First-principles data

Within HSEsol, Co₃Pd intermetallic (#59) is found to have a volume of 12.5 Å^3/atom. Fe₃Cu intermetallic (#221) was studied in DFT-r2SCAN (remark: doubtful), where its volume equals 11.9 Å^3/atom. Na₂Al₂As₃ (sodium aluminum arsenide) (#14) (-1.2% (010) biaxial strain) was studied in DFT-r2SCAN, where its volume equals 22.3 Å^3/atom. Experiment gives unstrained Na2Al2As3 (P21/c) a volume of 22.70 Å³/atom (diffraction). Within rVV10, C₂₆H₁₂Cl₄GaS₁₄ (#11) is found to have a volume of 15.2 Å^3/atom. Measurements on it find a volume of 15.65 Å³/atom (296 K, diffraction).